Simulation summary

Formula  Space group  Case  expt.  Functional  Remark  Result
PdPtTi2Si2  Pmn2_1  +1% biaxial strain in the (100) plane  -  DFT-PBE  -  mean atomic volume 15.1 A^3/atom
ottemannite Sn2S3  Pnma  -  -  DFT-PBE  -  orientationally averaged effective hole mass (harmonic average) 0.705 m₀
TiSrO3  P4mm  -  TiSrO3 (Pm-3m): band gap = 3.2 eV (298 K)  HSEsol  -  theoretical energy gap 3.24 eV
In2Pt  I4/mcm  -  In2Pt (Fm-3m): volume = 21.48 Å³/atom (diffraction)  DFT-r2SCAN  -  mean atomic volume 20.5 A^3/atom
BiCuS2  R-3m  -  BiCuS2 (emplectite, Pnma): density = 6.38 g/cm³ (298 K)  DFT-r2SCAN  -  density ρ 7.045 g/cc; average nearest-neighbor distance 2.655 Å; cell length a 3.890 Å; unit-cell parameter c 18.17 Å; average S-site bond length (6 nearest neighbors) 2.714 Å
VAgK2Te4  Fddd  -  -  TPSS  doubtful: it includes the strain energy of another functional's geometry  heat of formation -0.55 eV per atom
Gd2Au2GaSb  P-6m2  -  -  DFT-PBEsol  -  mean atomic volume 22.4 A^3/atom
K4MnZn3F12  R-3m  -  -  DFT-r2SCAN  -  maximum local spin moment 4.610 Bohr magnetons